Simulation summary

We ran DFT (LDA) on NaMnAs (P4/nmm) (+1.2% biaxial strain in the (110) plane) and found that its volume is 19 Å³/atom. As measured, unstrained NaMnAs (P4/nmm) has a volume of 20.87 Å³/atom (diffraction).
When Pb4HgSnS6 (P-3m1) is calculated with r²SCAN+rVV10, the hole mass (harmonic mean over directions) is 0.284 m_e.
We ran DFT-PBEsol on TiTaAl₆ (Cmmm) (-1% biaxial strain in the (001) plane) and found that its volume is 15 Å³/atom.
We ran PET-OMAD-S (machine-learned potential) on PbSiGe₂ (Ima2) (C2 order) and found that its volume is 26 Å³/atom.
We ran DFT-PBE on TiNbVN₃ (P3m1) and found that its lattice constant a is 2.875 Å, its lattice constant c is 8.222 Å, its density is 6.593 g/cm³ and its mean distance to the nearest neighbour is 2.133 Å.
We ran DFT-PBEsol on GaVO4 (Cmmm) (remark: doubtful: it includes the strain energy of another functional's geometry) and found that its energy of formation is -2.1 eV/atom.
When ordered Ge₀.₅Si₀.₅O₂ (Imm2) (at 7.5 GPa) is calculated with DFT-r2SCAN, the lattice constant a is 5.370 Å, the lattice constant b is 7.707 Å, the lattice constant c is 9.021 Å, the density is 2.931 g/cm³, the mean distance to the nearest neighbour is 1.620 Å and the shortest distance from O to its first shell of neighbours is 1.579 Å.
We ran DFT-PBE on HfCo₂ (Fd3̄m) (remark: doubtful) and found that its net moment is 0.2 μB/atom.
We ran optB88-vdW on half-Heusler hafnium nickel stannide (F4̄3m) and found that its lowest optical phonon at the zone centre (negative if imaginary) is 162.3 cm⁻¹.
When zinc-blende indium monophosphide is calculated with GW (G₀W₀@LDA), the theoretical band gap is 1.2 eV. When it is measured, the band gap is 1.35 eV (sphalerite, at Γ).
We ran DFT-r2SCAN on TiO2 (Fd-3m) and found that its shear modulus (Hill average) is 79.20 GPa, its Young's modulus (Hill average) is 193.9 GPa, its elastic constant C11 is 188.6 GPa, its elastic constant C12 is 81.52 GPa and its elastic constant C44 is 103.0 GPa. In the lab, TiO2 (P42/mnm) shows a Young's modulus of 285.1 GPa (Hill average of measured elastic constants). In the lab, TiO2 (rutile, P42/mnm) shows a shear modulus of 108.1 GPa.
When Ag₃Sn (P6̄m2) (at 7.5 GPa) is calculated with DFT (LDA), the change in volume is -5.906 %.
We ran DFT-PBE on Pd (Fm-3m) (remark: doubtful) and found that its elastic constant C12 is 153.0 GPa. As measured, it has a C12 of 176.1 GPa (fcc, 0 K).
We ran DFT-PBEsol on Ge5SiN8 (I-4) (-0.5% biaxial strain in the (001) plane) and found that its lattice constant a is 6.765 Å, its lattice constant c is 6.780 Å, its density is 5.387 g/cm³, its mean distance to the nearest neighbour is 1.813 Å, its shortest distance from Si to its first shell of neighbours is 1.760 Å and its longest distance from Si to its first shell of neighbours is 1.760 Å.
We ran DFT-PBEsol on ordered CaMg₁.₇₅Zn₀.₂₅ (Amm2) and found that its energy of formation is -0.1 eV/atom.
When Sb₄AlGaN₃P₃ (P3m1) is calculated with DFT (LDA), the density is 4.801 g/cm³, the mean distance to the nearest neighbour is 2.220 Å, the lattice constant a is 3.587 Å, the lattice constant c is 44.61 Å and the mean distance from the Sb site to its first shell of neighbours is 2.531 Å.
We ran TPSS on rock-salt scandium(III) nitride (remark: without LO-TO splitting) and found that its top optical phonon is 317 cm-1. As measured, ScN (Fm-3m) has a highest zone-centre phonon of 340.7 cm⁻¹ (film, spectroscopic ellipsometry).
When Bi2RuFeO6 (R3) is calculated with DFT-r2SCAN (remark: doubtful: it includes the strain energy of another functional's geometry), the energy of formation is -1.3 eV/atom.
We ran DFT-PBE on MgNi₂AgGe₂ (Pmn2₁) and found that its lattice constant a is 4.048 Å, its lattice constant b is 6.637 Å, its lattice constant c is 6.852 Å, its density is 7.123 g/cm³, its mean distance to the nearest neighbour is 2.514 Å and its shortest distance from Ag to its first shell of neighbours is 2.766 Å.
We ran PBE+D3(BJ) on ordered SnS₁.₇₅Se₀.₂₅ (Cm) (+2% uniaxial strain along [001]) and found that its theoretical band gap is 0.9 eV.
When ZnGeN₂ (zinc germanium dinitride) (R3m) is calculated with DFT-PBEsol, the volume is 12 Å³/atom. Experiment gives ZnGeN2 (Pna21) a volume of 11.40 Å³/atom (diffraction).
We ran DFT-HSE06 on Ti₂N₂O (Cmc2₁) and found that its theoretical band gap is 3.2 eV.
We ran DFT-PBE on Pt5HgP (P4/mmm) (+2.4% biaxial strain in the (001) plane) and found that its density of states within about 0.2 eV of the Fermi level is 0.599 states/eV per atom, its energy relative to the unstrained cell is 17.27 meV/atom and its mean in-plane stress, positive in tension is 6.382 GPa.
We ran DFT-PBEsol on SbAlPAs (Pmm2) and found that its density of states within about 0.2 eV of the Fermi level is 0.213 states/eV per atom, its shear modulus (Hill average) is 29.68 GPa, its Young's modulus (Hill average) is 75.48 GPa, its Poisson's ratio (Hill average) is 0.271, its longitudinal speed of sound in a polycrystal is 4.362 km/s and its transverse speed of sound in a polycrystal is 2.443 km/s.